Computed values

MACE-MPA-0 (machine-learned potential) gives ZrCu4Sn [F-43m] (remark: doubtful: the cell is unstable against strain in DFT) a speed of sound (longitudinal, polycrystalline) of 3.734 km/s, a transverse wave speed c$_{T}$ in a polycrystalline solid of 1.333 km/s and a Debye temperature derived from elastic moduli of 182.9 K.

HSE gives Sn$_{2}$GeSi$_{5}$ [Cmm2] a speed of sound (longitudinal, polycrystalline) of 6.085 km/s, a transverse wave speed c$_{T}$ in a polycrystalline solid of 3.629 km/s and a Debye temperature derived from elastic moduli of 416.4 K.

PET-OMAD-S (machine-learned potential) predicts that Mg$_{3}$Sr [Fm$\bar{3}$m] has a speed of sound (longitudinal, polycrystalline) of 4.271 km/s, a transverse wave speed c$_{T}$ in a polycrystalline solid of 2.290 km/s and a Debye temperature derived from elastic moduli of 252.3 K.

Measurements on GaN (P63mc) find a longitudinal speed of sound of 7.799 km/s (single crystal, average of measured single-crystal elastic constants), a transverse speed of sound of 4.44 km/s (from the single-crystal elastic constants) and a Debye temperature of 600 K (298 K). GGA-PBEsol gives GaN [P4$_{2}$/mnm] a speed of sound (longitudinal, polycrystalline) of 7.087 km/s, a transverse wave speed c$_{T}$ in a polycrystalline solid of 3.889 km/s and a Debye temperature derived from elastic moduli of 565.5 K.

GGA-PBEsol gives Cu2GaBTeSe3 [P1] a speed of sound (longitudinal, polycrystalline) of 4.627 km/s, a transverse wave speed c$_{T}$ in a polycrystalline solid of 2.490 km/s and a Debye temperature derived from elastic moduli of 304.4 K.

GGA-PBEsol gives Sc2TiSe4 [Cmmm] a speed of sound (longitudinal, polycrystalline) of 4.976 km/s, a transverse wave speed c$_{T}$ in a polycrystalline solid of 2.919 km/s and a Debye temperature derived from elastic moduli of 348.5 K.

GGA-PBEsol predicts that LuScS$_{2}$F$_{2}$ [Imma] has a speed of sound (longitudinal, polycrystalline) of 5.712 km/s, a transverse wave speed c$_{T}$ in a polycrystalline solid of 3.119 km/s and a Debye temperature derived from elastic moduli of 427.7 K.

MACE-MPA-0 (machine-learned potential) predicts that MoWV4 [F-43m] has a speed of sound (longitudinal, polycrystalline) of 5.877 km/s, a transverse wave speed c$_{T}$ in a polycrystalline solid of 2.992 km/s and a Debye temperature derived from elastic moduli of 411.5 K.